DFT results

Q: What does HSE06@PBE give for ordered In<sub>0.5</sub>Ga<sub>0.5</sub>S (space group P-3m1)?
A: The calculated bandgap is 1.89 eV.

Task: estimate the LDA result for ordered Mg<sub>0.2</sub>Zn<sub>0.8</sub>S (space group R3m).
Answer: calculated bandgap 2.14 eV

Measurements on SnO2 (Pbcn) find a band gap of 3.74 eV (film, optical transmission).
Q: What does GGA-PBEsol give for scrutinyite-type tin dioxide?
A: The calculated bandgap is 1.33 eV.

Experimentally, bulk CdZnSe2 (alloy, F-43m) has a band gap of 2.1 eV (experimental value quoted from Adachi's 2009 compilation).
Task: estimate the GGA-PBEsol result for the (010) surface of CdZnSe2 (space group Pmc21) (21.6 Å film).
Answer: calculated bandgap 1.10 eV